Computed values

evGW@r2SCAN run on AgHg2GaSe2S2 [Fmm2] finished: calculated band-gap energy = 0.64 eV
DFT-PBEsol run on rutile SnO2, -2% axial strain in the [001] direction finished: calculated band-gap energy = 1.05 eV; vs expt.: unstrained SnO2 (P42/mnm): band gap = 3.3 eV (powder, diffuse-reflectance absorption edge)
r2SCAN+rVV10 run on BiGaSe3 [R3m] finished: calculated band-gap energy = 0.42 eV
DFT (LDA) run on La2CdAl7 [P4mm] finished: calculated band-gap energy = 0.00 eV
HSEsol run on MgHgTe2 [P3m1] finished: calculated band-gap energy = 0.90 eV
DFT (LDA) run on Ge5SnS5Te [P3m1] finished: calculated band-gap energy = 0.00 eV
DFT (r2SCAN) run on InAl5P6 [C222] finished: calculated band-gap energy = 1.94 eV
hybrid DFT (HSE06) run on BaY2O4 [Fd-3m], ε_biax = +0.75% in the (110) plane finished: calculated band-gap energy = 4.79 eV
HISS run on ZnHf4InC2 [P-6m2] finished: calculated band-gap energy = 0.00 eV
MS-B86bl run on ZrNbTiN3 [P6322] finished: calculated band-gap energy = 0.00 eV
hybrid DFT (HSE06) run on SrAgAs [P63/mmc] finished: calculated band-gap energy = 0.37 eV
HSEsol run on V3Si [Pm-3m] finished: calculated band-gap energy = 0.00 eV; vs expt.: V3Si (Pm-3n): band gap = 0 eV (a metal, no gap)
r2SCAN+SOC run on TaMoRuPt [Pmmm] finished: calculated band-gap energy = 0.00 eV
r2SCAN+SOC run on HfZr4 [Immm] finished: calculated band-gap energy = 0.00 eV
TM run on monoclinic Ga2O3, ε_biax = +2.4% in the (100) plane, all other strains zero finished: calculated band-gap energy = 2.08 eV; vs expt.: unstrained Ga2O3 (β, C2/m): band gap = 4.8 eV (298 K)
GLLB-SC run on CsKPbF6 [P3m1], ε_biax = -2% in the (0001) plane finished: calculated band-gap energy = 6.47 eV
hybrid DFT (HSE06) run on alpha-V2O5 [Pmmn], +1.5% biaxial strain in the (100) plane finished: calculated band-gap energy = 3.48 eV; vs expt.: unstrained V2O5 (Pmmn): band gap = 2.4 eV
DFT (LDA) run on YGaSi2 [P4/mmm], in the YGaAl2 lattice finished: calculated band-gap energy = 0.00 eV
PBEsol+D3(BJ) run on CaZnPH [R-3m] finished: calculated band-gap energy = 0.44 eV
HISS run on CaLa2Ga3 [P4/mmm] finished: calculated band-gap energy = 0.00 eV
r2SCAN-L run on AlB2-type TiB2, ε_biax = +2.4% in the (10-10) plane finished: calculated band-gap energy = 0.00 eV; vs expt.: unstrained TiB2 (P6/mmm): band gap = 0 eV (a metal, no gap)
WC run on MgHfN2 [R-3m], 7.5 GPa finished: calculated band-gap energy = 1.02 eV
DFT-PBEsol run on In3Ga2P2Sb3 [R3m], in the In3Al2P2Sb3 lattice finished: calculated band-gap energy = 0.00 eV
DFT-PBEsol run on HfPdGa2 [P4/mmm] finished: calculated band-gap energy = 0.00 eV